Compound; Space group; System; Functional; Calculated bandgap energy [eV]; experimental value
Fe2Ge3; P-4c2; -; vdW-DF-cx; 0.1; -
BiTeI; P3m1; on the r2SCAN+rVV10 structure; r2SCAN0; 2.4; band gap = 0.36 eV (trigonal polar layered, optical spectroscopy)
paraelectric RbH2PO4; I-42d; -; HSEsol; 7.3; -
ZrSnS3; Pnma; -; r2SCANh; 1.8; band gap = 1.16 eV (powder, optical measurement)
Li2EuGeS4; I-42m; -; r2SCANh; 1.4; band gap = 2.54 eV (tetragonal)
EuBiW2O9; Pnma; -; HSE06 hybrid DFT; 2.8; -
BaCuSeF; P4/nmm; -; optB88-vdW; 1.5; band gap = 3.0 eV (298 K, bulk sample, undoped)
RuGa2; Fddd; -; r2SCAN0; 1.3; band gap = 0.42 eV
CsIO3; R3m; on the r2SCAN structure; GLLB-SC; 5.0; band gap = 4.2 eV (powder)
RbPSe6; Pca21; -; HSE06+D3; 2.7; -
SiI4; Pa-3; -; DFT (PBE); 2.8; -
RuIn3; P42/mnm; on the r2SCAN structure; G₀W₀@HSE06; 0.6; -
Hg2SO4; P2/c; -; HSE06, corrected for spin-orbit coupling; 3.4; -
Ba3Bi2TeO9; P-3c1; on the r2SCAN structure; HSE06 with spin-orbit coupling; 2.2; -
SrMg3SiN4; I41/a; on the r2SCAN structure; G₀W₀@PBE; 4.0; band gap = 3.9 eV (approximate)
CsBiGeS4; P21/c; on the r2SCAN+rVV10 structure; G₀W₀@r2SCAN; 3.0; CsBiGeS4 (monoclinic): band gap = 2.28 eV